At the PET-OMat-S (machine-learned potential) level, monoclinic Ti$_{3}$Cr$_{2}$N$_{5}$ (space group C2/m) (remark: without LO-TO splitting) shows a highest phonon wavenumber at q = 0 (without LO–TO splitting) of 600 cm-1.
According to r2SCAN+rVV10, a neutral W vacancy in TaWS3Te (space group P3m1) (24-atom cell) (remark: doubtful) has a density of states within about 0.4 eV of the Fermi energy of 0.524 states/eV per atom.
At the DFT-PBE level, a monoclinic Ta$_{5}$Nb(100) slab (space group P2/m) (8.5 Å thin film) shows a work function φ of 3.90 eV.
At the DFT-PBE level, rhombohedral In$_{4}$Al$_{4}$P$_{4}$SbAs$_{3}$ (space group R3m) shows a heat of formation of -0.33 eV atom⁻¹.
According to DFT-HSE06, N substituting for O (next to 2 Sn) in Ba2ZrSnO6 (space group P4/mmm) (8.33% N) has a net magnetic moment of the simulation cell (spin only) of 1 Bohr magnetons and a maximum atom-resolved spin moment of 0.581 Bohr magnetons.
According to DFT-PBEsol, substitutional arsenic on the phosphorus site in monoclinic InPS$_{4}$ (space group C2) (+0.75% (100) epitaxial strain, dopant fraction 1/5) has a lattice constant a of 8.030 angstrom, a lattice parameter b of 9.020 angstrom, a lattice parameter c of 5.661 angstrom, a mean dopant-site bond length (CN = 4) of 2.185 angstrom and a relative change in volume per atom of 0.560 %.
According to DFT-PBEsol, monoclinic Ga$_{3}$AlP$_{2}$As$_{2}$ (space group Pm) has an average distance from P to its 4 nearest neighbors of 2.368 angstrom.
According to HSE06@PBE, the (110) surface of 3C-SiC (space group F-43m) (4.6 Å film, hydrogen-capped) has a calculated electronic band gap of 3.70 eV. As measured, bulk SiC (3C, F-43m) has a band gap of 2.36 eV (298 K).
At the PBE0@PBE level, an orthorhombic InAl$_{2}$N$_{3}$(110) slab (space group Cmc2$_{1}$) (4.9 Å thin film) shows an ionization energy of 6.18 eV.
At the revPBE level, a 2D form of rhombohedral antimony(III) sulfide (space group R-3m) (number of layers: 2) shows an ionization energy of 5.50 eV.
At the SevenNet-l3i5 (machine-learned potential) level, a rock-salt zirconium mononitride(001) slab (space group Fm-3m) (11.5 Å thin film) shows a surface energy γ of 1.29 J/m^2.
According to PBE+D3(BJ), monoclinic FeVS$_{2}$Te$_{2}$ (space group Cm) has a net spin moment of 0.13 μ_B/atom.
At the DFT (LDA) level, monoclinic Sn$_{4}$Hf$_{3}$GeN$_{8}$ (space group Pm) shows a harmonic mean of the directional hole effective masses of 0.642 m0 and a SnGeN$_{2}$–SnHfN$_{2}$ mixing energy (Ima2 endmembers as reference) of 2.655 meV/atom.
At the DFT-r2SCAN level, a neutral rhodium-on-titanium antisite defect in cubic TiRh$_{3}$ (space group Pm-3m) (32-site supercell) shows a density of states within about 0.4 eV of the Fermi energy of 0.830 states/eV per atom.
According to AM05, monoclinic NiPdPt$_{4}$Ge$_{3}$ (space group Pm) (remark: doubtful: it includes the strain energy of another functional's geometry) has a heat of formation of -0.38 eV atom⁻¹.
At the DFT (LDA) level, the (010) surface of TiO2 (space group Pnma) (5.7 Å film) shows a calculated electronic band gap of 3.28 eV. In the lab, bulk TiO2 (I41/amd) shows a band gap of 3.4 eV.
According to rVV10, a 2D form of hexagonal aluminium nitride (space group P-6m2) (number of layers: 3) has an electron affinity (EA) of 2.91 eV. When AlN (phase not stated) is measured, the electron affinity is 1.9 eV (clean surface, approximate).
At the revTPSS level, the (110) surface of SrMgSe2 (space group P4/mmm) (14.8 Å film) shows a calculated electronic band gap of 1.26 eV.
At the DFT-PBE level, Hf4C3N (space group Pm-3m) (remark: doubtful: it includes the strain energy of another functional's geometry) shows a heat of formation of -1.19 eV atom⁻¹.
At the MACE-MPA-0 (machine-learned potential) level, RbPb2AsBr2 (space group P-6m2) shows a polycrystalline shear modulus in the Voigt-Reuss-Hill approximation of 10.89 GPa, an E$_{VRH}$ of 28.35 GPa, an elastic constant C$_{11}$ of 33.89 GPa, an elastic constant C$_{12}$ of 18.25 GPa, an elastic constant C$_{13}$ of 15.92 GPa and an elastic constant C$_{33}$ of 47.72 GPa.
At the PET-MAD-S 1.6 (machine-learned potential) level, substitutional lead on the indium site in tetragonal Pt$_{8}$In$_{2}$As (space group P4/mmm) (sublattice concentration 1/8) shows an energy of substitution of 1.35 eV.
According to DFT-PBEsol, substitutional lead on the tin site in hexagonal Mn$_{3}$Sn (space group P6$_{3}$/mmc) (sublattice concentration 1/6) has an energy of substitution of 1.28 eV.
At the DFT-PBEsol level, orthorhombic lanthanum titanium trioxide (space group Pnma) shows a volume of 12.1 Å3/atom. When it is measured, the volume is 12.52 Å³/atom (diffraction).
According to DFT-PBEsol, the (010) surface of CdCrTe2 (space group R3m) (8.9 Å film) has an average nearest-neighbor distance ⟨d$_{NN}$⟩ of 2.681 angstrom, a geometric slab thickness excluding atomic radii of 6.416 angstrom and a minimum nearest-neighbour distance of 2.580 angstrom.
At the PBE+D3(BJ) level, orthorhombic TiSnF$_{8}$ (space group Cmmm) (remark: doubtful: the cell and its end members may not have kept one structure) shows a SnF$_{4}$–TiF$_{4}$ mixing energy (I4/mmm endmembers as reference) of 0.798 meV/atom.
According to DFT (LDA), tetragonal Ba$_{3}$CaZr$_{4}$O$_{12}$ (space group P-42m) has a harmonic mean of the directional hole effective masses of 4.149 m0.
According to HSE06@PBE, a rutile stannic oxide(100) slab (space group P4$_{2}$/mnm) (7.2 Å thin film) has a calculated electronic band gap of 2.95 eV. Measurements on bulk SnO2 (rutile, P42/mnm) find a band gap of 3.7 eV.
According to r2SCAN+rVV10, hexagonal BaPbV$_{2}$Se$_{6}$ (space group P-6m2) (remark: doubtful: it includes the strain energy of another functional's geometry) has a heat of formation of -1.00 eV atom⁻¹.
At the DFT-PBE level, an orthorhombic MoPt$_{2}$(010) slab (space group Immm) (3.9 Å thin film) shows a density of states within about 0.2 eV of the Fermi energy of 1.343 states/eV per atom.
At the MACE-MPA-0 (machine-learned potential) level, Mg2CdZnO4 (space group Cm) shows a K$_{0}$ of 102 GPa.
According to DFT-PBE, substitutional germanium on the silicon site (site 1 of 2) in monoclinic BaSrSi$_{4}$ (space group P2/m) (sublattice concentration 1/16) (remark: doubtful: it includes the strain energy of another functional's geometry) has an energy of substitution of -0.14 eV.
At the DFT-PBE level, orthorhombic OsPAs (space group Pmn2$_{1}$) shows a lattice constant a of 2.996 angstrom, a lattice parameter b of 5.310 angstrom and a lattice parameter c of 6.089 angstrom.